When trigonal ordered Mg$_{0.25}$Cd$_{0.25}$Zn$_{0.5}$S [P3m1] is calculated with GLLB-SC, the orientationally averaged effective hole mass (harmonic average) is 0.621 m0.
We ran DFT-PBE on tetragonal NiPt [I4$_{1}$/amd] and found that its Drude plasma energy ħω_p along the c axis is 4.664 eV, its direction-averaged ρλ is 7.398 10⁻¹⁶ Ω m², its in-plane ρ$_{0}$ × λ (⊥ c) is 6.768 10⁻¹⁶ Ω m² and its ρ × λ parallel to the c axis is 9.088 10⁻¹⁶ Ω m².
When monoclinic K$_{4}$CuAlF$_{8}$ [C2/m] (ε$_{biax}$ = -3% in the (001) plane) is calculated with DFT-PBEsol, the maximum distance from K to its first-shell neighbors is 3.361 Å and the out-of-plane strain normal to (001) is 2.996 %.
When monoclinic Ta$_{3}$NiSi$_{4}$ [Pm] is calculated with WC, the D(E) averaged from about 0.2 eV below to about 0.2 eV above E$_{F}$ is 0.437 states/eV per atom.
When tetragonal Sr$_{2}$TiRuO$_{6}$ [P4/mmm] is calculated with rVV10, the heat of formation is -2.70 eV/atom.
When rhombohedral Ti2BiScO6 [R3] is calculated with DFT-PBEsol (remark: doubtful: it includes the strain energy of another functional's geometry), the heat of formation is -2.64 eV/atom.
When monoclinic ordered W$_{0.5}$Mo$_{0.5}$O$_{3}$ [P2$_{1}$] (+1.5% [010] uniaxial strain) is calculated with PET-OMAD-S (machine-learned potential), the volume is 13.8 Å³ per atom.
We ran DFT-r2SCAN on ZrVSe4 [P4/mmm] and found that its largest single-site spin moment (m$_{max}$) is 2.022 μB.
We ran SevenNet-0 (machine-learned potential) on TiO2 [P6222] (-1.5% biaxial strain in the (11-20) plane) and found that its volume is 20.0 Å³ per atom. When unstrained TiO2 (P42/mnm) is measured, the volume is 10.41 Å³/atom (diffraction).
When orthorhombic Pt$_{3}$Cd$_{3}$Ga$_{2}$ [Pmm2] (at 4 GPa) is calculated with DFT-PBEsol, the relative volume variation is -3.646 %.
When cubic Ti$_{3}$AlN$_{4}$ [Pm$\bar{3}$m] is calculated with DFT (LDA), the D(E) averaged from about 0.2 eV below to about 0.2 eV above E$_{F}$ is 0.384 states/eV per atom.
When a two-dimensional structure of ordered NbSeS$_{0.5}$Te$_{0.5}$ (+2% in-plane uniaxial strain perpendicular to the shortest lattice vector) is calculated with DFT-r2SCAN, the D(E) averaged from about 0.2 eV below to about 0.2 eV above E$_{F}$ is 0.765 states/eV per atom.